| formula | space group | method | energy of formation [eV/atom] | lab value |
|---|---|---|---|---|
| Li2C2O4·10H2O | P-1 | r2SCAN+rVV10 | -1.19 | - |
| F6K3Lu | P2_1/c | r2SCAN0 | -3.63 | - |
| As3CoMo2 | Pnma | r2SCAN+rVV10 | -0.24 | - |
| CaGeNi3O8 | R-3m | r²SCAN | -1.56 | - |
| MnO7RuS | P-1 | r2SCAN+U+rVV10 | -1.41 | - |
| C2TaV2 | C2/m | r²SCAN | -0.63 | - |
| Mo4N5Y | Pbcm | r²SCAN | -0.69 | - |
| InN6W2Y | P2_1/c | r²SCAN | -0.71 | - |
| C2Pa2Zn | I4/mmm | r²SCAN | -0.39 | - |
| PdInF5 | Pnna | r²SCAN | -2.15 | - |
| alpha-quartz GeO2 | P3221 | r²SCAN | -1.76 | formation enthalpy -550 kJ/mol (298 K, thermochemical tables) |
| O4Ru2Sr | P4/mmm | r²SCAN | -1.50 | - |
| Be4NiO3 | P-4m2 | r²SCAN | -2.27 | - |
| Fr2KSb | F-43m | r2SCAN+rVV10 | -0.50 | - |
| CGa5 | P2/m | r²SCAN | 0.07 | - |
| monoclinic NbTe2 | C2/m | r2SCAN+rVV10 | -0.55 | - |
| CoFe3O12Sc3Sn | P6_3mc | r2SCAN+U | -2.50 | - |
| CrP4Zn3 | Pca2_1 | r2SCAN+rVV10 | -0.22 | - |
| Al2RhSe5 | C2/m | r²SCAN | -0.79 | - |
| IrAsS3 | P21/c | r2SCAN+rVV10 | -0.24 | - |
| C8K3N16Ti4 | P-3m1 | r²SCAN | -0.47 | - |
| B4C2O12Sb2 | P2_1/c | r2SCAN+rVV10 | -1.90 | - |
| AlGeO6Ta | P4_2nm | r2SCAN+U | -2.81 | - |
| Mn2Co4Ga | Immm | r²SCAN | -0.18 | - |
| NbO6V2 | C2/m | r2SCAN+U | -2.70 | - |
| F7IrTe | C2/m | r2SCAN+rVV10 | -1.88 | - |
| FeGa6La | P4/mmm | r²SCAN | -0.38 | - |
| Li5Fe7O3F13 | P1 | r2SCAN+U | -2.47 | - |
| La4PZn5 | P-1 | r²SCAN | -0.65 | - |
| ClI2OTa | C2/m | r2SCAN+rVV10 | -1.53 | - |
| C4Ni6Sr5 | C2/m | r²SCAN | -0.09 | - |
| O5TiW | P-1 | r2SCAN+rVV10 | -2.76 | - |